{"formula": "bcc Fe", "case": "under 8 GPa pressure", "xc": "RPBE", "volume [Å³/atom]": 11.2, "experiment": "Fe (Im-3m) at ambient pressure: volume 11.73 Å³/atom (diffraction)"}
{"formula": "WMoSTe₃", "sg": "Pmc2₁", "case": "+1% biaxial strain parallel to (001)", "xc": "rev-vdW-DF2", "volume [Å³/atom]": 24.1}